gersdorffite (NiAsS) (P213): calculated and measured properties

Lattice constant a
- expt.: 5.689 Å (X-ray diffraction)
- expt.: 5.69 Å (F0_1 (cobaltite/ullmannite group, listed as F1))
- expt.: 5.693 Å (gersdorffite, 299 K, X-ray diffraction)
- expt.: 5.719 Å (gersdorffite)
- calculated, r2SCAN meta-GGA: 5.674 Å
- calculated, DFT (PBEsol): 5.611 Å

Volume
- expt.: 15.34 Å³/atom (diffraction)
- calculated, PET-OMAD-S (machine-learned potential): 14.76 Å³/atom
- calculated, DFT (PBEsol): 14.72 Å³/atom
- calculated, DFT-LDA: 14.35 Å³/atom
- calculated, DFT (PBE): 15.46 Å³/atom
- calculated, r2SCAN meta-GGA: 15.24 Å³/atom

Density
- expt.: 5.964 g/cm³ (gersdorffite, 299 K, X-ray diffraction)
- expt.: 5.9 g/cm³ (gersdorffite, average for mineral)
- expt.: 5.98 g/cm³ (gersdorffite)
- calculated, r2SCAN meta-GGA: 6.02 g/cm³
- calculated, DFT (PBEsol): 6.229 g/cm³
- calculated, DFT (PBE): 5.93 g/cm³